First-principles data

## barium lanthanum telluride (BaLaTe2) (space group R-3m, #166)
MACE-MPA-0 (machine-learned potential) results
remark: without LO-TO splitting
highest zone-center phonon frequency: 116 cm⁻¹

## intermetallic Sc3PdNi2 (space group P4/mmm, #123), substitutional cobalt impurity at the nickel site, on 1 of 8 sublattice sites
r²SCAN+rVV10 results
substitution energy: 0.48 eV

## Li2PbGeCl6 (space group R3, #146), neutral germanium-on-chlorine antisite defect (site 2 of 2), supercell size: 40 atoms
WC results
net spin moment of the cell: 1 μB
largest spin moment on one atom: 0.596 μB

## intermetallic TaRu2In (space group P4/mmm, #123), substitutional lead impurity at the indium site, on 1 of 8 sublattice sites
HSE06 hybrid DFT results
computed gap between filled and empty levels: 0.000 eV

## intermetallic TiMo2Al (space group F-43m, #216), (110)-oriented surface, 4.4-Å-thick slab
DFT (PBEsol) results
computed band gap: 0.00 eV

## Sn5S6Se4 (space group C2/m, #12), 2D sheet, 2 layers thick
HISS results
computed band gap: 2.03 eV
experiment: bulk SnS1.2Se0.8 (alloy, P-3m1): band gap 1.71 eV (300 K, piezoreflectance)

## Ag3Cu2 (space group R-3m), neutral Cu vacancy, 35-atom cell
DFT (PBEsol) results
density of states within about 0.4 eV of the Fermi level: 0.287 states/eV per atom

## Ra2TeH2 (space group I4/mmm)
DFT (PBEsol) results
shear modulus (Hill average): 16.65 GPa
Young's modulus (Hill average): 42.45 GPa
elastic constant C11: 64.84 GPa
elastic constant C12: 15.76 GPa
elastic constant C13: 20.87 GPa
elastic constant C33: 41.64 GPa

## RbK2NbO4 (space group I-42m)
r2SCAN meta-GGA results
mean electron effective mass: 0.60 electron masses

## yttrium gold silicide (YAuSi) (space group P-62m, #189), (10-10)-oriented surface, 6.0-Å-thick slab
HSE12 results
density of states within about 0.2 eV of the Fermi level: 0.332 states/eV per atom

## intermetallic IrPd3 (space group I4/mmm, #139), (100)-oriented surface, 5.8-Å-thick slab
HSE06 hybrid DFT results
density of states within about 0.2 eV of the Fermi level: 0.864 states/eV per atom

## BiGaO3 (space group R-3)
r2SCAN meta-GGA results
volume: 15.5 Å³ per atom

## vanadium tungsten germanide (V6WGe) (space group Pm-3, #200), neutral vanadium-on-germanium antisite defect, relative to the pure elements, supercell of 32 atoms
r2SCAN meta-GGA results
formation energy: 1.55 eV

## 2H-molybdenum(IV) telluride, substitutional calcium impurity at the molybdenum site, on 1 of 8 sublattice sites
MS1 results
remark: doubtful: the moment doesn't fit the electron count, so bands are partly filled on this k-mesh
net spin moment of the cell: 2.257 μB
largest spin moment on one atom: 0.454 μB

## intermetallic CoNi2Al2 (space group I4/mmm, #139), (001)-oriented surface, 14.4-Å-thick slab
HISS results
remark: doubtful: it includes the strain energy of another functional's geometry
surface energy: 2.36 J/m²

## intermetallic Au3Zn (space group P-6m2, #187)
SevenNet-0 (machine-learned potential) results
lowest optical phonon at the zone centre (negative if imaginary): 34.71 cm⁻¹

## calcium bismuth fluoride (CaBi2F8) (space group I4/mmm, #139), (100)-oriented surface, 8.4-Å-thick slab
DFT (PBEsol) results
electron affinity: 3.99 eV

## titanium tantalum niobium carbide (Ti2TaNbC3) (space group R3m, #160), neutral titanium-on-tantalum antisite defect, relative to the pure elements, supercell of 28 atoms
r2SCAN meta-GGA results
formation energy: -0.52 eV

## PbSnSSe (space group P2_1/m, #11), neutral missing tin atom, relative to the pure elements, supercell of 32 atoms
r2SCAN meta-GGA results
formation energy: 1.20 eV

## Co3Al4 (space group R-3m), (0001) surface, 19.2 Å film
HSE03 results
density of states within about 0.2 eV of the Fermi level: 0.558 states/eV per atom

## scandium indium aluminum nitride (Sc3InAl2N6) (space group P2/m, #10), neutral aluminum-on-scandium antisite defect (site 1 of 2), supercell size: 24 atoms
B3LYP results
computed widest gap near the Fermi level: 2.785 eV
computed gap between filled and empty levels: 2.785 eV

## InAl5As2Sb4 (space group P3m1, #156), substitutional selenium impurity at the antimony site (site 3 of 4), on 1 of 12 sublattice sites
HSE06 hybrid DFT results
computed widest gap near the Fermi level: 0.536 eV
computed gap between filled and empty levels: 0.000 eV

## niobium chromium telluride (NbCrTe5) (space group P2_1/m, #11), (100)-oriented surface, 8.8-Å-thick slab
r2SCAN meta-GGA results
net magnetic moment: 0.30 μB per atom

## intermetallic TaPd (space group P4/nmm, #129), substitutional aluminum impurity at the palladium site, on 1 of 16 sublattice sites
HSE06 hybrid DFT results
density of states within about 0.4 eV of the Fermi level: 0.456 states/eV per atom

## Hf5MnRh4 (space group P4/mmm), (110) surface, 4.5 Å film
r2SCAN meta-GGA results
density of states within about 0.2 eV of the Fermi level: 0.690 states/eV per atom
spin polarisation near the Fermi level: -10.72 %
largest spin moment on one atom: 3.484 μB

## stannite-type Cu2CdSiTe4, substitutional manganese impurity at the copper site, on 1 of 8 sublattice sites
TM results
remark: doubtful: it includes the strain energy of another functional's geometry
substitution energy: 0.76 eV

## intermetallic Lu2Ni2In (space group P4/mbm, #127), (100)-oriented surface, 7.2-Å-thick slab
DFT (PBEsol) results
work function: 3.37 eV

## B8 aluminium arsenide, substitutional selenium impurity at the aluminum site, on 1 of 18 sublattice sites
OFR2 results
density of states within about 0.4 eV of the Fermi level: 0.223 states/eV per atom

## intermetallic Au3Cu5 (space group Cmmm, #65)
GAM results
volume: 15.0 Å³ per atom

## Li4SSe (space group P4/mmm)
DFT (PBEsol) results
elastic constant C13: 20.30 GPa
elastic constant C33: 76.22 GPa
elastic constant C44: 30.42 GPa
longitudinal speed of sound in a polycrystal: 5.799 km/s
transverse speed of sound in a polycrystal: 3.560 km/s
elastic Debye temperature: 459.0 K

## BaAu3Si (space group P21/m), Pb substituting for Si, 1 in 6
HSE06 hybrid DFT results
substitution energy: 0.77 eV

## PtSbSe (space group P3m1, #156), (11-20)-oriented surface, 11.7-Å-thick slab
r²SCAN+SOC results
remark: doubtful: it includes the strain energy of another functional's geometry
surface energy: 0.78 J/m²